DFT results

Zr₅C₄ [R3̄m] / r2SCAN / atomic volume: 14.6 A^3/atom
Li₂SiO₃ (100) surface [Cmc2₁] / band alignment in G0W0 (on r2SCAN's bands) / G0W0 ionization potential: 8.33 eV / EA (G0W0): -0.70 eV
Cu₂HgGeTeSe₃ [Cm] / r2SCAN+rVV10 / crystallographic density D_x: 6.57 g cm⁻³ / decomposition energy ΔE_d (compound minus competing phases): 27 meV atom⁻¹ / atomization energy per atom: 3.18 eV atom⁻¹
Zn17FeW18N36 [C2/m] / r2SCAN / modulus of elasticity in shear: 102 GPa / modulus of elasticity in tension: 275 GPa
FeSn2 [Fddd] / r2SCAN / E_f: 0.16 eV atom⁻¹
PdTe2 [P-3m1], (0001) surface / RPBE / OH adsorption energy (RPBE): 1.03 eV / OOH adsorption energy (RPBE): 4.33 eV / RPBE adsorption energy difference (OH minus OOH): -3.3 eV
antiperovskite Ca3BiN [Pm-3m], no spin / r2SCAN+rVV10 / crystallographic density D_x: 4.95 g cm⁻³ / atomization energy per atom: 4.05 eV atom⁻¹
NaScW2O8 [P2/c], no spin / r2SCAN / crystallographic density D_x: 6.59 g cm⁻³ / atomization energy per atom: 6.33 eV atom⁻¹; vs lab value: NaScW2O8 (P2/c): density 6.34 g/cm³ (single crystal)
Zr₅Pb₃S (0001) surface [P6₃/mcm] / the study of adsorption in HSE06 (starting from r2SCAN's structures) / adsorption energy E_ads of H at the HSE06 level: -0.95 eV
TiTaSbO6 [Cc] / HSE06 / theoretical E_g^dir: 3.74 eV / theoretical band-gap energy (incl. SOC): 3.69 eV / crystallographic density D_x: 6.70 g cm⁻³ / decomposition energy ΔE_d (compound minus competing phases): 18 meV atom⁻¹
Y₄Zn₃In [R3̄m] / RPBE (remark: −1.07 eV on another face) / nitrogen adsorption energy calculated with the RPBE functional: -1.45 eV
LiMgAlSe₃ [Cc] / r2SCAN / modulus of elasticity in shear: 18 GPa / modulus of elasticity in tension: 48 GPa
Sr₂AuP [P2₁/m] / r2SCAN+rVV10 / modulus of elasticity in shear: 26 GPa / modulus of elasticity in tension: 66 GPa
Sc₂S₃ [Fddd], Zn_Sc / the study of a defect in HSE06 (with r2SCAN's lattice and size correction) / depth of the defect donor level from the conduction band edge (HSE06 hybrid functional): 1.50 eV / defect acceptor charge transition level (CTL) relative to E_V from the HSE06 hybrid functional: 0.50 eV / HSE06-calculated depth ΔE of the deepest defect level from the closer of E_c and E_v: 0.50 eV
Ruddlesden-Popper Ca₄Ti₃O₁₀ / HSE06 / atomic volume: 11.6 A^3/atom
In₂GeSe [I4̄2d], temperature: 300, doping: 20 / r2SCAN with spin-orbit coupling / power factor S²σ at optimal electron doping at 300 K for a relaxation time of 10 fs: 0.5 μW/(cm K²) / (S²σ)_max for electron doping along the highest-PF axis (CRTA, τ = 10 fs, T = 300 K): 0.5 μW/(cm K²) / transport effective mass of holes for p = 10²⁰ cm⁻³ at 300 K: 0.75 m0 / p-type power factor maximised over carrier concentration at 300 K for a 10 fs scattering time: 16.4 μW/(cm K²) / maximum p-type power factor along the best axis at 300 K (τ = 10 fs): 17.0 μW/(cm K²)
NbCo₂B₄ [Immm] / r2SCAN / crystallographic density D_x: 7.19 g cm⁻³ / decomposition energy ΔE_d (compound minus competing phases): 10 meV atom⁻¹ / atomization energy per atom: 6.29 eV atom⁻¹ / DOS at the Fermi level: 0.24 per eV per atom
BaCaTi₂O₆ (100) surface [Amm2] / G0W0 from r2SCAN, with the vacuum from r2SCAN (remark: from the mean of two faces 2.9 eV apart; about 0.4 eV more on a face of like energy; a learned potential puts a cut that couldn't be used 0.08 J/m² lower) / EA (G0W0): 1.71 eV / G0W0 ionization potential of the most stable surface: 5.79 eV
BaTa₂O₆ [P3̄1m] / r2SCANh / theoretical E_g^dir: 5.89 eV / crystallographic density D_x: 7.04 g cm⁻³ / decomposition energy ΔE_d (compound minus competing phases): 16 meV atom⁻¹; vs lab value: BaTa2O6 (hexagonal, P6/mmm): density 7.65 g/cm³ (experimental density); BaTa2O6 (tetragonal, P4/mbm): band gap 3.8 eV
Bi₁₇Sc₆AlO₃₆ [P1] / r2SCANh (remark: with spin-orbit coupling) / decomposition energy ΔE_d (compound minus competing phases): 86 meV atom⁻¹
Nb3VSe6 [P6322] / r2SCAN / crystallographic density D_x: 6.56 g cm⁻³ / decomposition energy ΔE_d (compound minus competing phases): -24 meV atom⁻¹ / atomization energy per atom: 5.02 eV atom⁻¹ / DOS at the Fermi level: 0.07 per eV per atom
KV₄O₁₀ [Cmcm] / r2SCAN / atomic volume: 13.2 A^3/atom; vs lab value: volume 13.26 Å³/atom (diffraction)
Li₃Ba₂TaN₄ [C2/c] / r2SCAN+rVV10 / magnetic moment per atom: 0.00 μB/atom
TlPO₃ [P4̄2₁c] / r2SCAN / modulus of elasticity in shear: 7 GPa / modulus of elasticity in tension: 20 GPa